When B4N2AsP (Pm, monoclinic) (at 1.5 GPa) is calculated with HSE06, the cell volume per atom is 9 Å3/atom.
When Ni9FeSn2 (Immm, orthorhombic) is calculated with LDA (remark: doubtful: it includes the strain energy of another functional's geometry), the mixing energy relative to Ni3Sn and Ni3Fe in the I4/mmm structure is 25.33 meV per atom.
We ran r2SCAN on ordered Hg0.25Zn0.75S (P3m1, trigonal) (remark: doubtful: two programs disagree under PBEsol) and found that its c-axis lattice thermal conductivity at 300 K is 1.635 W m-1 K-1 and its orientation-averaged phonon thermal conductivity at 300 K for isotopically pure material is 3.471 W m-1 K-1.
We ran GAM on SrPb4S5 (Immm, orthorhombic) and found that its E_f is -0.7 eV/atom.
We ran r2SCAN on Ti3C2Ga MAX phase and found that its ρ(300 K) is 19 micro-ohm cm.
When Lu2ZrIn (P4/mmm, tetragonal) is calculated with r2SCAN, the density of electronic states g(E) within roughly 0.2 eV on either side of the Fermi level is 0.819 states/eV per atom and the Fermi velocity averaged over the Fermi surface is 3.806 10⁵ m/s.
We ran PET-OMat-S (machine-learned potential) on Ti2MoSn (Cmcm, orthorhombic) and found that its bulk modulus B_0 is 134 GPa.
When TiCu2Al2 (I4/mmm, tetragonal) is calculated with r2SCAN, the theoretical VBM–CBM gap is 0.0 eV.
Experimentally, SBr (Aea2) at ambient pressure has a volume of 30.02 Å³/atom (diffraction). When SBr (Aea2, orthorhombic) (at 6 GPa) is calculated with PET-OMat-S+D3(BJ) (machine-learned potential), the cell volume per atom is 22 Å3/atom.
When ordered In0.5Al0.5P (P3m1, trigonal) is calculated with GFN1-xTB (tight binding), the lowest zone-centre optic mode frequency (negative when imaginary) is 53.99 cm^-1.
When BaCuAuF6 (C2, monoclinic) is calculated with HSE03, the cell volume per atom is 17 Å3/atom.
We ran PBEsol on HfNbN (Pmn21, orthorhombic) and found that its ρ(300 K) is 36 micro-ohm cm.